Computed values

| Compound | Symmetry | Case | Method | Remark | Result | lab value |
|---|---|---|---|---|---|---|
| rhombohedral SrPbCl4 | #166 | +4.5% [11-20] uniaxial strain, lateral dimensions fixed | GGA-PBE | - | average high-frequency dielectric constant 3.602; long-wavelength refractive index n∞ averaged over polarisation directions 1.898 | - |
| orthorhombic Sb2Te3 | #62 | +2% biaxial strain parallel to (100) | PBE+D3(BJ) | - | average volume per atom 32.3 Å³/atom | unstrained Sb2Te3 (R-3m): volume = 31.24 Å³/atom (diffraction) |
| tetragonal ZnGe4S5 | #139 | - | vdW-DF-C09 | - | ΔEf -0.59 eV per atom | - |
| rhombohedral Mg2PBr | #160 | -2% biaxial strain parallel to (11-20) | GGA-PBE | doubtful | reciprocal of the direction-averaged inverse hole effective mass 0.355 m_0 | - |
| K2NaAs | P63/mmc | - | GGA-PBEsol | - | ΔEf -0.37 eV per atom | - |
| NiAs-type TiS | - | +2.25% biaxial strain parallel to (0001) | PET-OMAD-S (machine-learned potential) | - | strain energy 8.212 meV atom⁻¹; mean in-plane normal stress in the tension-positive convention 3.838 GPa | - |
| tetragonal ZrTiCu2 | #99 | - | MACE-MPA-0 (machine-learned potential) | - | average volume per atom 16.1 Å³/atom | - |
| orthorhombic TiSi | #65 | +2% [100] uniaxial strain, lateral dimensions fixed | GGA-PBE | - | min. optical phonon freq. at Γ (imag. as negative) 132.5 cm⁻¹ | - |
| tetragonal Al2AsSb | #115 | +2% biaxial strain parallel to (001) | GGA-PBE | - | min. optical phonon freq. at Γ (imag. as negative) 80.68 cm⁻¹ | - |
| rock-salt YP | Fm-3m | - | GGA-PBEsol | - | average volume per atom 22.0 Å³/atom | volume = 22.69 Å³/atom (diffraction) |
| tetragonal Ba2CoNiSe4 | #99 | - | SevenNet-l3i5 (machine-learned potential) | - | bulk modulus B 47 GPa | - |
| monoclinic La2Lu2N3F3 | #6 | +1% biaxial strain parallel to (001) | r²SCAN | doubtful | reciprocal of the direction-averaged inverse hole effective mass 1.171 m_0 | - |
| InAl2As2Sb | Imm2 | - | LDA | - | average volume per atom 25.8 Å³/atom | - |
| bcc In | - | - | r²SCAN | - | mean density of states in a window of roughly ±0.2 eV centred on EF 0.444 states/eV per atom; mean Fermi velocity ⟨vF⟩ 15.94 10⁵ m/s | - |
| rhombohedral Li16Sb2N8O | #148 | pressurized to 6 GPa | GGA-PBE | - | average electron effective mass 0.48 m_0 | - |
| InBiGe2P4 | I-4 | - | PET-OMat-S (machine-learned potential) | - | C11 90.76 GPa; C12 61.10 GPa; C13 38.24 GPa; C33 25.10 GPa; C44 9.33 GPa | - |
| orthorhombic SnSi5 | #44 | -2% biaxial strain parallel to (001) | PET-OMAD-S (machine-learned potential) | - | average volume per atom 21.6 Å³/atom | - |
| tetragonal Ba2HfZrO6 | #123 | (110) plane strained biaxially by -2.4%, remaining dimensions unchanged | SCAN | - | strain energy 24.20 meV atom⁻¹; mean in-plane normal stress in the tension-positive convention -11.26 GPa | - |
| Ba2SrSn3O9 | P4/mmm | - | GGA-PBE | - | ΔEf -2.16 eV per atom | - |
| rhombohedral InGaSSe | #160 | under uniaxial strain of -3% in the [11-20] direction | r2SCAN+D3(BJ) | - | calculated Eg 1.54 eV | - |
| Ga3TeSeS | - | 2D form | PBE0@PBE | - | ionization energy 6.45 eV | - |
| Zr4NbN5 | I4/mmm | - | GGA-PBEsol | - | mean density of states in a window of roughly ±0.2 eV centred on EF 0.347 states/eV per atom | - |
| LuCuSn | P63mc | - | PBE+SOC | - | mean density of states in a window of roughly ±0.2 eV centred on EF 0.153 states/eV per atom | - |
| rhombohedral CdCl2 | #166 | - | PET-OMat-S+D3(BJ) (machine-learned potential) | without LO-TO splitting | highest optical phonon frequency at Γ 222 cm⁻¹ | - |